InAl2P3 (I-4m2)
functional: DFT (PBEsol)
volume: 22.0 Å³ per atom

LaNi3Cu2 (Cmmm)
functional: HSE06 hybrid DFT
volume: 14.6 Å³ per atom

Ga2Al (P4/mmm)
functional: SOGGA
volume: 17.4 Å³ per atom

ScAgSe2 (P3m1)
functional: r2SCAN meta-GGA
volume: 23.9 Å³ per atom

ordered In0.5Ga0.5As (Cm), (001) biaxial strain, ε = +0.75%
functional: MACE-MPA-0 (machine-learned potential)
volume: 27.0 Å³ per atom

NaSr2AsO (P4/mmm)
functional: HSE06 hybrid DFT
volume: 22.8 Å³ per atom

Ta (Im-3m)
functional: PET-OMAD-S (machine-learned potential)
volume: 17.7 Å³ per atom
experimental value: volume 18.06 Å³/atom (diffraction)

Cd2Zn3S3Se2 (R3m)
functional: r2SCAN meta-GGA
volume: 23.1 Å³ per atom